* indium vanadium chloride InVCl$_3$ (R$\bar{3}$), (0001) surface plane: the study of adsorption in HSE06 (starting from r2SCAN+rVV10's structures) energy of adsorption of CO from the Heyd–Scuseria–Ernzerhof (HSE06) functional 0.02 eV
* CaBi$_2$Se$_2$F$_4$ (001) (I4/mmm): r²SCAN ionization potential (IP) 6.48 eV
* TlAgTe (Pnma): r²SCAN cell volume per atom 28.5 Å3/atom [experiment: volume 27.44 Å³/atom (diffraction)]
* SmPt3B (samarium platinum boride) (P4mm, No. 99), (111) facet: r²SCAN surface energy 1.41 J m⁻²
* V3W4Mo4 (C2/m): r²SCAN magnetic moment per atom 0.00 μB per atom
* C4H4N2S2 (P21/c), (102) surface: r2SCAN+rVV10 surface energy 0.16 J m⁻²
* gallium aluminum nitride GaAlN$_2$ (Pna2$_1$): derived from a search for surface states (r2SCAN) fraction of the bulk semilocal band gap retained at the surface 75 %
* CdSiP2 (I-42d): HSE06+D3 calculated E$_{gap}$ 1.92 eV [experiment: band gap 2.2 eV (chalcopyrite, 0 K)]
* chalcopyrite ZnGeP$_2$: r2SCAN+rVV10 calculated E$_{gap}$ 1.38 eV [experiment: band gap 2.0 eV (single crystal, absorption edge and electroreflectance)]
* DyRu2P2 (dysprosium ruthenium phosphide) (I4/mmm, No. 139): r2SCAN, for its lowest face E$_{surf}$ 1.25 J m⁻², WF 3.90 eV
* tin telluride Sn$_5$Te$_7$ (C2/m): r2SCAN+rVV10 magnetic moment per atom 0.00 μB per atom
* mercury gallium telluride HgGa$_2$Te$_2$ (R$\bar{3}$m), (0001) surface plane: r2SCAN+rVV10 E$_{vac}$ − E$_{CBM}$ (semilocal DFT) 4.31 eV, VBM depth below vacuum (semi-local functional) 4.69 eV